First-principles data

| Crystal | Space group | System | Functional | Remark | Result | lab value |
|---|---|---|---|---|---|---|
| Fe3Ge | Pm-3m | - | MS2 | - | DOS near E<sub>F</sub> (about ±0.2 eV) 0.531 states/eV per atom; average v<sub>F</sub> 2.967 10⁵ m/s; spin polarisation of the electronic states near the Fermi level -38.12 %; maximum atom-resolved spin moment 2.159 Bohr magnetons | ordered moment = 2.2 μB (for Fe, magnetization and Mossbauer spectroscopy) |
| RuB2 | Pmmn | - | PET-MAD-S 1.6 (machine-learned potential) | without LO-TO splitting | maximum zone-center phonon frequency (no LO-TO splitting) 802 cm^-1 | - |
| TiWGe | P-62m | under 12 GPa pressure | r²SCAN | - | lattice constant a 6.925 angstrom; unit cell dimension c 3.223 angstrom; calculated density 11.33 g/cm3; average nearest-neighbor distance 2.556 angstrom; shortest bond length from W to its first coordination sphere 2.457 angstrom; d<sub>max</sub> from W to its first coordination shell 2.566 angstrom | - |
| Y<sub>2</sub>LuScO<sub>6</sub> | P3m1 | - | GGA-PBE | - | average electron effective mass 1.40 m_e | - |
| ordered Ge<sub>0.5</sub>Si<sub>0.5</sub>O<sub>2</sub> | C2 | - | r²SCAN | - | calculated E<sub>g</sub>^dir 5.013 eV | - |
| ordered W<sub>0.2</sub>Mo<sub>0.8</sub>C | Amm2 | (001)-plane biaxial strain: +0.8% | GGA-PBEsol | - | volume per atom 10.3 Å³/atom | - |
| cubic perovskite strontium titanate | - | - | GGA-PBE | - | ν<sub>H</sub> 0.236; longitudinal acoustic velocity (polycrystalline average) 7.949 km/s; polycrystalline transverse sound velocity 4.673 km/s; elastic Debye temperature θ<sub>D</sub> 669.0 K | Poisson's ratio = 0.23, longitudinal speed of sound = 8.029 km/s (perovskite, cubic, 298 K, Hill average of single-crystal constants, ultrasonic pulse), transverse speed of sound = 4.77 km/s (perovskite, isotropic aggregate value), Debye temperature = 490 K |
| Pb<sub>3</sub>SO<sub>6</sub> | Cmcm | - | PBE0@PBE | - | calculated E<sub>g</sub>^dir 4.633 eV | - |